Calculated properties

AlGa2 (I4/mmm), on the lattice of InGa2
functional: BEEF-vdW
average DOS within approximately ±0.2 eV of the Fermi level: 0.467 states/eV per atom

Ba2SrIrO6 (Fm-3m)
functional: DFT-r2SCAN
magnetic moment per atom: 0.30 μ_B/atom

Cs2O6RbRh (Fm-3m), +1% (001) biaxial strain
functional: DFT (LDA)
remark: doubtful: the average over energy may be far from the value at the Fermi level itself, and can even change the other way
average DOS within approximately ±0.2 eV of the Fermi level: 1.584 states/eV per atom

Cl3CsV (P63/mmc)
functional: PBEsol+U
remark: doubtful
largest local spin magnetic moment μ_spin: 2.678 μB
experiment: ordered moment = 1.97 μB (for V, neutron diffraction)

alpha-PuSi2
functional: DFT-PBEsol
remark: not the ground state
magnetic moment per atom: 1.79 μ_B/atom

Ag3La2Pd (Pmm2)
functional: BEEF-vdW
heat of formation: -0.43 eV per atom

rhombohedral Al4C3 (R-3m), +3.6% shear deformation between [1-100] and [11-20]
functional: LC-ωPBE
theoretical smallest valence-to-conduction band gap at the same k-point: 7.917 eV

Hf2Se3 (C2/m)
functional: mBEEF
volume per atom: 22.3 Å³ per atom

Al2Co4GaMn (Pmmm)
functional: PET-OMat-S (machine-learned potential)
volume per atom: 11.7 Å³ per atom

At2ClLa (R3m)
functional: r2SCAN+rVV10
harmonic average of the effective mass of holes over crystal directions: 0.518 m_0

Ce2CuO4 (I4/mmm)
functional: optB88-vdW
average DOS within approximately ±0.2 eV of the Fermi level: 1.282 states/eV per atom
spin polarization near the Fermi level: 85.74 %
largest local spin magnetic moment μ_spin: 0.663 μB

Co3MnW (Cc), constrained to the TaWCo3 lattice
functional: DFT-r2SCAN
average DOS within approximately ±0.2 eV of the Fermi level: 1.019 states/eV per atom
spin polarization near the Fermi level: -32.94 %
largest local spin magnetic moment μ_spin: 3.636 μB

In4Se3 (Pnnm)
functional: PET-MAD-S 1.6 (machine-learned potential)
volume per atom: 28.3 Å³ per atom

CeZnMg (P63/mmc)
functional: DFT-PBEsol
heat of formation: -0.09 eV per atom

InB4NP4 (R3m)
functional: MS2
theoretical band-gap energy: 0.00 eV

Sr2Ca2Bi2Se (I4/mmm), at 1 GPa
functional: PBEsol0
theoretical smallest valence-to-conduction band gap at the same k-point: 1.421 eV

B4FePd3 (Pmm2), parallel magnetic moments
functional: DFT-PBEsol
largest local spin magnetic moment μ_spin: 1.274 μB
average DOS within approximately ±0.4 eV of the Fermi level: 0.389 states/eV per atom
spin polarization near the Fermi level: -23.08 %

AgPd2Zn (Fm-3m), started as I4/mmm
functional: RPA@r2SCAN
heat of formation: -0.34 eV per atom

Ge3Sn5 (Fmm2)
functional: WC
theoretical band-gap energy: 0.00 eV

VTi2Si2C5 (P3m1), +1.5% biaxial strain in the (11-20) plane
functional: DFT-r2SCAN
magnetic moment per atom: 0.09 μ_B/atom

SnTi2 (P63/mmc), +2.4% (10-10) biaxial strain
functional: N12
average DOS within approximately ±0.2 eV of the Fermi level: 0.728 states/eV per atom
total energy per atom referenced to zero strain: 14.47 meV atom⁻¹
avg. in-plane stress (+ = tension): 5.524 GPa

Ca6MoO12W (R-3), +3% uniaxial deformation along [11-20], cell otherwise fixed
functional: DFT-r2SCAN
⟨dNN⟩: 2.056 Å
min. W–1NN distance: 1.937 Å
largest W–ligand distance in the first coordination shell: 1.944 Å

AgI6MnSnTl (R3)
functional: WC
largest local spin magnetic moment μ_spin: 4.442 μB

Al4As3Sb (R3m), +2% uniaxial strain along [0001], other dimensions held
functional: DFT-r2SCAN
average electron effective mass: 0.33 m_0